Calculated properties

formula & symmetry & system & theory & remark & result & observed \\
\hline
O6SnTi2 & No. 21 & - & PET-OMAD-S (machine-learned potential) & - & mean atomic volume 20.8 Å^3/atom & - \\
CaSiV & No. 129 & - & DFT (r2SCAN) & - & electronic density of states near the Fermi level (within about 0.2 eV) 0.659 states/eV per atom & - \\
Bi3Sn3Th2 & No. 166 & -1.5% uniaxial strain along [0001] & DFT (r2SCAN) & - & mean strain normal to the load axis 0.489 % & - \\
AgF6K2Ru & No. 225 & - & DFT (PBE) & - & electronic density of states near the Fermi level (within about 0.2 eV) 0.762 states/eV per atom; spin polarization P close to the Fermi level -100 %; maximum atom-resolved spin moment 0.821 μB & - \\
Ba2O6RuTi & No. 123 & -1.5% biaxial strain in the (001) plane & DFT (PBEsol) & doubtful & maximum atom-resolved spin moment 0.023 μB & - \\
NbP & I41md & - & DFT (LDA) & - & incompressibility 210 GPa & bulk modulus = 207 GPa (synchrotron XRD in a diamond anvil cell) \\
O4SnZr & No. 5 & - & DFT (PBEsol) & doubtful & hole effective mass (harmonic mean over directions) 3.346 m_0 & - \\
Co3Ni2Pd5 & No. 156 & at 7.5 GPa & DFT (PBE) & - & mean atomic volume 12.9 Å^3/atom & - \\
MnP-type nickel monosilicide & - & +2.4% biaxial strain in the (001) plane & DFT (PBE) & - & calculated bandgap energy 0.00 eV & unstrained NiSi (Pnma): band gap = 0 eV (metallic, no gap) \\
B1 niobium monocarbide & - & - & AM05 & - & mean atomic volume 11.0 Å^3/atom & volume = 11.16 Å³/atom (diffraction) \\
GeNiPt3Si3 & No. 6 & -1.2% biaxial strain in the (010) plane & PET-OMat-S (machine-learned potential) & - & elastic strain energy 2.411 meV/atom; average of the two in-plane principal stresses (tension taken as positive) -2.188 GPa & - \\
cobalt monogermanide & No. 221 & on the lattice of RuGe & DFT (r2SCAN) & - & mean Fermi speed 6.187 10⁵ m/s; maximum atom-resolved spin moment 1.118 μB & - \\